Simulation summary

MnAgCuCa$_2$O$_2$S$_2$ (space group I-4m2) / PBEsol / calculated E$_g$: 0.0 eV
ULi$_2$O$_4$ (space group Cmmm) / r2SCAN (remark: doubtful) / unit cell dimension a: 6.118 angstrom
ordered Co$_2$FeSn$_{0.25}$Si$_{0.75}$ (space group Pm-3m) / WC / net magnetization: 1.3 Bohr magnetons per atom
C6H12AgN2O8 (space group P-1) / r2SCAN+D3(BJ) / average volume per atom: 9 Å3/atom
FeRuBa$_2$O$_6$ (space group P4/mmm), ordered P4/mmm structure with 33% unlike-atom pairs / PBEsol / net magnetization: 0.4 Bohr magnetons per atom
In3Ga3P5As (space group P3m1), -1% uniaxial strain along [1-100] / PBEsol / average volume per atom: 23 Å3/atom
face-centered cubic Ar / rev-vdW-DF2 / arithmetic mean of the Voigt and Reuss shear moduli: 1.95 GPa / Young's modulus E in the Hill approximation: 4.99 GPa / C$_{11}$: 5.07 GPa / C$_{12}$: 3.06 GPa / C$_{44}$: 3.04 GPa [experiment: shear modulus 1 GPa (solid, 76.8 K, Hill average of single-crystal elastic constants), Young's modulus 2.6 GPa (solid, 76.8 K, Hill average of single-crystal elastic constants), C11 4.39 GPa (single crystal, 0 K, ultrasonic pulse-echo at 3-77 K), C12 2.39 GPa (fcc, 10 K), C44 2 GPa (fcc, adiabatic, low temperature)]
Al$_4$Ga$_2$Sb$_3$As$_3$ (space group P3m1) / PBEsol / Debye temperature derived from elastic moduli: 304.5 K
InCd$_4$Ba$_2$Si$_3$ (space group P-4m2), lattice parameters set to Ba$_2$Ag$_4$InSi$_3$ values / HISS / average DOS within approximately ±0.2 eV of the Fermi level: 0.236 states/eV per atom
TaTiVGe$_3$ (space group Imm2) / PBEsol / calculated E$_g$: 0.0 eV
Au$_2$La$_3$Si$_4$ (space group C2/m) / PBEsol / minimum optical phonon frequency ω$_{min}$ at the Γ point (imaginary modes negative): 59.29 1/cm
PtZr$_3$S$_8$ (space group P-3m1) / TASK / electron effective mass: 0.69 m_0